{"compound": "Zn3(BO3)F3", "space_group": "P63/m", "method": "r2SCAN meta-GGA", "V/N [Å3/atom]": 10.8}
{"compound": "(10-11) Ge31NbTe8Se24 surface", "space_group": "R3m", "method": "r2SCAN+rVV10", "E_surf [J/m^2]": 0.31}
{"compound": "CuGaGeSiP4", "space_group": "Pc", "method": "SCAN", "crystal density [g/cm^3]": 3.96}
{"compound": "Cu2GaAlO4", "space_group": "P-3m1", "method": "HSE06 hybrid DFT", "total magnetic moment per atom [Bohr magnetons per atom]": 0.00}
{"compound": "NaLiSc2Te4", "space_group": "P-3m1", "method": "the study of doping limits (r2SCAN+rVV10, against HSE06's band edges)", "p-type pinning level E_pin − E_VBM [eV]": -0.19, "depth of the n-type pinning level below the bottom of the conduction band [eV]": -0.37}
{"compound": "ZrFeSb", "space_group": "F-43m", "system": "elements: metals", "method": "r2SCAN meta-GGA", "remark": "another defect is cheaper", "formation energy of the most stable exchange antisite pair [eV]": 4.25}
{"compound": "Zr2CTe2", "space_group": "P-3m1", "method": "r2SCAN meta-GGA", "calculated electronic band gap [eV]": 0.00}
{"compound": "(110) Sr2CoTaO6 surface", "space_group": "Fm-3m", "system": "spin polarisation off", "method": "r2SCAN meta-GGA", "E_surf [J/m^2]": 1.75}
{"compound": "CaGa6", "space_group": "P4/mmm", "method": "r2SCAN meta-GGA", "total magnetic moment per atom [Bohr magnetons per atom]": 0.00}
{"compound": "delafossite CuCoO2", "method": "r2SCAN meta-GGA", "V/N [Å3/atom]": 9.8, "experiment": "volume = 10.05 Å³/atom (diffraction)"}
{"compound": "NiPt6Al2", "space_group": "Fmmm", "system": "(001) surface", "method": "r2SCAN meta-GGA", "E_surf [J/m^2]": 2.06}
{"compound": "NaTl4In5Se10", "space_group": "I4/mcm", "method": "r2SCAN+rVV10", "crystal density [g/cm^3]": 6.67, "formation energy ΔE_cp relative to the most competing phases [meV atom⁻¹]": 14, "cohesive energy per atom [eV atom⁻¹]": 3.25}
{"compound": "(NO2)8Au(PF6)7F6", "space_group": "Cmmm", "method": "HSE06+D3", "calculated electronic band gap [eV]": 4.82}
{"compound": "TiAgAu", "space_group": "Pnma", "method": "r2SCAN meta-GGA", "bulk elastic modulus [GPa]": 139}
{"compound": "Mg2InSb2", "space_group": "P-3m1", "method": "r2SCAN meta-GGA", "crystal density [g/cm^3]": 4.83, "formation energy ΔE_cp relative to the most competing phases [meV atom⁻¹]": 106, "cohesive energy per atom [eV atom⁻¹]": 2.48, "density of states at the Fermi energy [per eV per atom]": 0.34}
{"compound": "BaZr4Ru2Bi2", "space_group": "P4/mmm", "method": "r2SCAN meta-GGA", "total magnetic moment per atom [Bohr magnetons per atom]": 0.00}
{"compound": "(10-14) Ba2SrAgAsTe2 surface", "space_group": "P63/mmc", "method": "r2SCAN+rVV10", "E_surf [J/m^2]": 0.72}
{"compound": "NbAs", "space_group": "Pmmn", "method": "DFT (PBEsol)", "shear modulus G [GPa]": 99, "Young modulus [GPa]": 250}
{"compound": "Mg2Pt2SnO6(OH)4", "space_group": "R-3", "method": "r2SCAN meta-GGA", "V/N [Å3/atom]": 14.2}
{"compound": "Al2Te2O9", "space_group": "R-3c", "method": "r2SCAN meta-GGA", "r2SCAN electronic dielectric constant": 4.06}
{"compound": "Mg13InTe7Se7", "space_group": "R3", "system": "(02-21) surface", "method": "r2SCAN meta-GGA", "E_surf [J/m^2]": 0.54}
{"compound": "Li3NbO4", "space_group": "Pnma", "method": "HSE06 hybrid DFT", "calculated lowest direct bandgap [eV]": 6.90, "calculated band gap with SOC [eV]": 6.87}
{"compound": "W2B2C", "space_group": "P63/mmc", "method": "r2SCAN meta-GGA", "crystal density [g/cm^3]": 13.49, "formation energy ΔE_cp relative to the most competing phases [meV atom⁻¹]": 14, "cohesive energy per atom [eV atom⁻¹]": 7.48, "density of states at the Fermi energy [per eV per atom]": 0.09}
{"compound": "Ti7Sn16TeO48", "space_group": "Cmmm", "method": "HSE06 hybrid DFT", "calculated electronic band gap [eV]": 1.90}
{"compound": "(10-10) ScHfN2 surface", "space_group": "P63/mmc", "method": "RPBE", "energy of hydrogen adsorption with the revised Perdew–Burke–Ernzerhof (RPBE) functional [eV]": -0.71, "energy of sulfur adsorption with the revised Perdew–Burke–Ernzerhof (RPBE) functional [eV]": -2.46, "DFT-RPBE ΔΔE_ads(H − S) [eV]": 1.75}
{"compound": "(01-12) VSeS surface", "space_group": "R3m", "system": "slab: large", "method": "r2SCAN meta-GGA", "*COOH adsorption energy ΔE from r2SCAN [eV]": -0.09, "*HCOO adsorption energy ΔE from r2SCAN [eV]": -1.07, "r2SCAN adsorption energy difference (COOH minus HCOO) [eV]": 0.98}
{"compound": "TmAgSe2", "space_group": "Pnma", "method": "HSE06 with spin-orbit coupling where it matters, averaged at 300 K, over all directions", "remark": "without spin-orbit coupling", "avg. m_h* at the HSE06 level [m0]": 0.68}
{"compound": "B20 CoGe", "method": "DFT (PBEsol)", "total magnetic moment per atom [Bohr magnetons per atom]": 0.00}
{"compound": "Na2SbAsTe4", "space_group": "P2/m", "method": "r2SCAN+rVV10", "formation energy [eV atom⁻¹]": -0.46}
{"compound": "corundum Ir2O3", "method": "HSE06 hybrid DFT", "V/N [Å3/atom]": 10.8}
{"compound": "ErY2CuO6", "space_group": "P1", "method": "r2SCAN meta-GGA", "remark": "4f moments left out", "total magnetic moment per atom [Bohr magnetons per atom]": 0.00}
{"compound": "GaMoO4", "space_group": "C2/m", "method": "r2SCAN meta-GGA", "bulk elastic modulus [GPa]": 140}